DFT results

Task: estimate the MACE-MPA-0 (machine-learned potential) result for TiRhCo2 (I4/mmm) (at 4.5 GPa) (remark: without LO-TO splitting).
Answer: top zone-centre optical mode 224 1/cm

Q: What does DFT (PBEsol) give for iridium (Ir) (R-3m) (remark: without LO-TO splitting)?
A: The top zone-centre optical mode is 195 1/cm.

Q: What does PET-OMAD-S (machine-learned potential) give for Ga2AlN2P (Cm) (remark: without LO-TO splitting)?
A: The top zone-centre optical mode is 650 1/cm.

Task: estimate the DFT (r2SCAN) result for ordered CaTe0.25Se0.75 (R-3m) (remark: without LO-TO splitting).
Answer: top zone-centre optical mode 252 1/cm

Q: What does DFT (PBEsol) give for Zn2Si (Fm-3m) (+2% biaxial strain in the (001) plane, other dimensions held) (remark: without LO-TO splitting)?
A: The top zone-centre optical mode is 232 1/cm.

Task: estimate the DFT (r2SCAN) result for orthorhombic-I hafnium dioxide (Pbca) (remark: without LO-TO splitting).
Answer: top zone-centre optical mode 784 1/cm
As measured, HfO2 (P21/c) has a highest zone-centre phonon of 773 cm⁻¹ (Raman scattering).

Task: estimate the HISS result for HfZrRuZn (I4/mmm) (remark: without LO-TO splitting).
Answer: top zone-centre optical mode 243 1/cm

Q: What does DFT (LDA) give for Ga2AlBSb4 (P-42m) (remark: without LO-TO splitting)?
A: The top zone-centre optical mode is 487 1/cm.